First-principles data

When YPb2 (space group Cmcm) (+1.5% biaxial strain in the (100) plane) is calculated with HSEsol+SOC, the volume is 27.7 Å³/atom. Experiment gives unstrained YPb2 (Cmcm) a volume of 27.77 Å³/atom (diffraction).